Simulation summary

Task: estimate the PBEsol result for InSb2Ga3N6 (space group P31m, No. 157).
Answer: theoretical density 6.296 g cm⁻³, mean nearest-neighbour distance 2.008 angstrom, length of lattice vector a 5.660 angstrom, lattice constant c 6.195 angstrom and mean distance between the antimony site and the 4 closest atoms 2.340 angstrom

Q: What does GLLB-SC give for geikielite (MgTiO3) (space group R-3) (-2% biaxial strain in the (0001) plane)?
A: The calculated minimum vertical band gap is 5.950 eV.
Experiment gives unstrained MgTiO3 (geikielite, R-3) a band gap of 3.7 eV.

Q: What does PBEsol give for ZrPtSi2 (space group Pmn21)?
A: The mean atomic volume is 15.5 Å³ per atom.

Q: What does r2SCAN give for ZrPtSi (space group F-43m, No. 216)?
A: The ΔH_f is -1.14 eV atom⁻¹.

Q: What does PBEsol give for YMg2 (space group Fd-3m, No. 227)?
A: The ΔH_f is -0.08 eV atom⁻¹.
Experiment gives YMg2 (P63/mmc) a formation enthalpy of -42.61 kJ/mol (calorimetry).

Q: What does PBE give for Na2TaNbO6 (space group R3, No. 146) (remark: without LO-TO splitting)?
A: The ω_max(Γ) is 904 cm^-1.

Task: estimate the PBE result for Ge (space group Ia-3).
Answer: mean atomic volume 22.0 Å³ per atom
As measured, Ge (Fd-3m) has a volume of 22.63 Å³/atom (298 K, diffraction).

Task: estimate the GFN1-xTB (tight binding) result for Chevrel-phase Mo6InSe8 (space group R-3, No. 148).
Answer: density of states within about 0.4 eV of the Fermi energy 0.752 states/eV per atom

Task: estimate the PBEsol+D3(BJ) result for B3PAs2 (space group Imm2, No. 44) (+2.4% biaxial strain parallel to (100), zero out-of-plane strain).
Answer: strain energy 17.55 meV/atom and mean biaxial stress (tension positive) 8.965 GPa

Q: What does PBEsol give for V4GaS8 (space group F-43m)?
A: The density of states within about 0.4 eV of the Fermi energy is 0.537 states/eV per atom, the spin polarization near E_F is 4.63 % and the largest local spin magnetic moment μ_spin is 1.021 μB.
In experiments on V4GaS8 (rhombohedral lacunar spinel, R3m), the ordered moment is 0.22 μB (for V, 1.5 K, powder neutron diffraction).

Task: estimate the PET-MAD-S 1.6+D3(BJ) (machine-learned potential) result for BaI2 (space group P-3m1).
Answer: mean atomic volume 50.7 Å³ per atom
Experimentally, BaI2 (Pnma) has a volume of 42.18 Å³/atom (diffraction).

Q: What does r2SCAN+rVV10 give for Cd2SeS (space group P-4m2, No. 115)?
A: The G_VRH is 15.20 GPa, the E_Hill is 41.94 GPa, the stiffness matrix element C11 is 84.65 GPa, the stiffness matrix element C12 is 37.84 GPa and the stiffness matrix element C13 is 52.60 GPa.